Benchmark for BaTi2O5 (C2/m)

### Volume
| source | value | notes |
|---|---|---|
| DFT (PBE) | 13.06 Å³/atom | calculated |
| DFT (PBEsol) | 12.52 Å³/atom | calculated |
| SevenNet-0 (machine-learned potential) | 13.15 Å³/atom | calculated |
| MACE-MPA-0 (machine-learned potential) | 13.18 Å³/atom | calculated |
| r²SCAN+rVV10 | 12.58 Å³/atom | calculated |
| SevenNet-l3i5 (machine-learned potential) | 13.15 Å³/atom | calculated |
| DFT (r2SCAN) | 12.75 Å³/atom | calculated |
| PET-OMat-S (machine-learned potential) | 13.15 Å³/atom | calculated |
| experiment | 12.68 Å³/atom | diffraction |